La12GeSi6 (Im-3) by r2SCAN -> V/N 30.0 Å³ per atom
C18H4Cl4N4S4 (P-1, #2) by r2SCAN+rVV10 -> V/N 13.3 Å³ per atom; vs experimental value: volume 13.47 Å³/atom (93 K, diffraction)
YCa12Sr3 (P4/mmm, #123) by r2SCAN -> V/N 44.7 Å³ per atom
In3Pd4Y (P4/mmm, #123) by r2SCAN -> V/N 18.4 Å³ per atom
Mn3MgCu2O8 (P4_332, #212) by r2SCAN+U -> V/N 10.2 Å³ per atom
TaCoBa2O6 (Immm, #71) by r2SCAN+U -> V/N 13.2 Å³ per atom
NaN3H8 (C222_1, #20) by r2SCAN+rVV10 -> V/N 7.8 Å³ per atom
WTa3 (Pm-3n, #223) by r2SCAN -> V/N 17.8 Å³ per atom